{"formula": "cubic BaMoO3", "xc": "r2SCAN", "N(E) within ~0.4 eV of E_F [states/eV per atom]": 0.406}
{"formula": "CoNiInSb", "sg": "Pmma", "case": "-1.5% (100) biaxial strain", "xc": "r2SCAN", "N(E) within ~0.2 eV of E_F [states/eV per atom]": 0.578, "spin polarization around the Fermi energy [%]": -28.27, "largest on-site spin moment [Bohr magnetons]": 1.066}
{"formula": "TaLi5Zn4", "sg": "P4/mmm", "xc": "vdW-DF-cx", "remark": "doubtful", "N(E) within ~0.2 eV of E_F [states/eV per atom]": 0.465}
{"formula": "silver aluminum diselenide", "sg": "P3m1", "xc": "MVS", "average electron effective mass [m_0]": 0.36}
{"formula": "MoCr2Ge", "sg": "Ama2", "case": "-1% (010) biaxial strain", "xc": "MACE-MPA-0 (machine-learned potential)", "mean atomic volume [Å³/atom]": 13}
{"formula": "AgAlO2", "sg": "P63/mmc", "experimental value": "volume = 11.09 Å³/atom (diffraction)", "xc": "HSE06", "mean atomic volume [Å³/atom]": 11}
{"formula": "YIrP", "sg": "P-6m2", "xc": "PET-OMat-S (machine-learned potential)", "remark": "without LO-TO splitting", "highest-frequency Γ mode without LO–TO splitting [cm⁻¹]": 355}
{"formula": "NbAg4", "sg": "I4/m", "xc": "PET-OMat-S (machine-learned potential)", "remark": "without LO-TO splitting", "highest-frequency Γ mode without LO–TO splitting [cm⁻¹]": 172}